Computed values

With MACE-MPA-0 (machine-learned potential), we obtain for In5Ga3Bi8 (space group C2/m) a bulk modulus of 45 GPa.
With DSH, we obtain for BaSrNb4O12 (space group P2/m) (+2.4% biaxial strain in the (100) plane, other dimensions held) a calculated band gap of 4.78 eV. As measured, unstrained Sr0.5Ba0.5Nb2O6 (tetragonal tungsten bronze, P4bm) has a band gap of 3.26 eV (ceramic, spectroscopic ellipsometry).
With DFT (PBEsol), we obtain for Ca2Al3GaTe8 (space group C2) (remark: doubtful: it relaxed to a cell whose proportions differ from the given one's by over 8%) a volume of 32.0 Å³ per atom.
Calculations on LiVPtZn (space group F-43m) with DFT (r2SCAN) (remark: doubtful: the gap is so narrow that the bands may be inverted) yield an electron effective mass of 0.39 electron masses.